{"formula": "ZnLa2P2Te", "sg": "P-6m2", "case": "(11-20) surface, 6.9 Å film", "xc": "RPBE", "electron affinity [eV]": 2.96}
{"formula": "tungstenite (tungsten disulphide)", "sg": "P63/mmc", "xc": "HSE06@PBE", "theoretical E_g^dir [eV]": 2.320, "lab value": "smallest direct gap = 1.97 eV (roughly, as the A exciton's energy, at an unstated temperature, by spectroscopic ellipsometry, on exfoliated multilayer flakes)"}
{"formula": "tetragonal Pt2GeSi", "sg": "P4mm", "xc": "DFT-PBEsol", "lattice parameter along the a axis [Å]": 3.468, "unit-cell edge length c [Å]": 5.011, "crystallographic density D_x [g/cm³]": 13.52, "⟨d_NN⟩ [Å]": 2.482, "minimum interatomic distance [Å]": 2.466}
{"formula": "monoclinic Sn3S5Se", "sg": "Cm", "xc": "DFT (LDA)", "theoretical band-gap energy [eV]": 0.86}
{"formula": "Mg2CdHg3S6", "sg": "Cm", "xc": "PBEsol+D3(BJ)", "directionally averaged hole effective mass (harmonic mean) [mₑ]": 0.206}
{"formula": "CdI2-type hafnium diselenide", "case": "nanosheet, 2 ML", "xc": "PBE+D3(BJ)", "theoretical band-gap energy [eV]": 0.41, "lab value": "bulk HfSe2 (CdI2 type, P-3m1): band gap = 1.13 eV (indirect, optical absorption)"}
{"formula": "Mo2SSeTe2", "sg": "P3m1", "case": "neutral Te vacancy (site 2 of 2), 24-atom cell", "xc": "DFT-HSE06", "remark": "doubtful", "net spin magnetization integrated over the cell [μ_B]": 0.500, "largest atomic spin magnetic moment [μ_B]": 0.229}
{"formula": "Al4PAs3", "sg": "R3m", "case": "O substituting for P, 1 in 4", "xc": "DFT-PBEsol", "remark": "doubtful: the moment doesn't fit the electron count, so bands are partly filled on this k-mesh", "net spin magnetization integrated over the cell [μ_B]": 0.555, "largest atomic spin magnetic moment [μ_B]": 0.026}
{"formula": "hexagonal titanium aluminum nitride (Ti2AlN)", "sg": "P63/mmc", "case": "substitutional Sn impurity at the Ti site (Sn_Ti), 1 of 16 replaced", "xc": "DFT-PBEsol", "substitutional energy [eV]": 4.17}
{"formula": "hexagonal Hf-Ti compound HfTi2", "sg": "P-6m2", "case": "(11-20) face, 4.7 Å thick", "xc": "PW91", "remark": "doubtful: it includes the strain energy of another functional's geometry", "surface energy [J m⁻²]": 1.87}
{"formula": "zinc-blende InSb", "sg": "F-43m", "xc": "PET-OMAD-S (machine-learned potential)", "volume [A^3/atom]": 34.6, "lab value": "volume = 33.98 Å³/atom (diffraction)"}
{"formula": "hexagonal VGeH", "sg": "P-6m2", "xc": "AM05", "electronic DOS in a window of about ±0.4 eV centered on the Fermi energy [states/eV per atom]": 0.432}